Calculated properties

With HSE06, we obtain for Ba2TiSe3S [Immm] a calculated E_g of 0.43 eV.
With HSE06, we obtain for La1 O1 Tl1 [P4/nmm, #129] a calculated E_g of 0.00 eV.
Calculations on Ag1 Sb1 Sr2 [Amm2, #38] with HSE06 yield a calculated E_g of 0.00 eV.
Measurements on Ba2CaWO6 (I4/m) find an optical gap of 3.6 eV (at room temperature, from the onset of optical absorption). With HSE06, we obtain for barium calcium tungstate [C2/m, #12] a calculated E_g of 4.35 eV.
With HSE06, we obtain for C8H13N3O5 [P21, #4] a calculated E_g of 6.14 eV.
With r²SCAN, we obtain for Ni3 Pd1 [I4/mmm, #139] a calculated E_g of 0.00 eV.
Calculations on Ba1 Mg1 Te2 [Pnma, #62] with HSE06 yield a calculated E_g of 1.95 eV.
With HSE06, we obtain for C18H17F3N2 [P-1, #2] a calculated E_g of 3.71 eV.